{"formula": "WMo2TiSe8", "sg": "P-6m2", "xc": "PBE+D3(BJ)", "mean atomic volume [Å³ per atom]": 20}
{"formula": "MoCu3", "sg": "P-6m2", "xc": "r²SCAN", "mean atomic volume [Å³ per atom]": 13}
{"formula": "PbCaFeTaO6", "sg": "F-43m", "case": "P = 12 GPa", "xc": "PBE", "remark": "doubtful", "mean atomic volume [Å³ per atom]": 11}
{"formula": "BiTaO4", "sg": "P-4m2", "xc": "MACE-MPA-0 (machine-learned potential)", "mean atomic volume [Å³ per atom]": 13, "lab value": "BiTaO4 (Pnna): volume = 13.72 Å³/atom (diffraction)"}